With SCC-DFTB (tight binding), we obtain for silver (+0.8% uniaxial deformation along [111]) a volume of 19.3 Å³/atom. As measured, unstrained Ag (Fm-3m) has a volume of 17.05 Å³/atom (293 K, diffraction).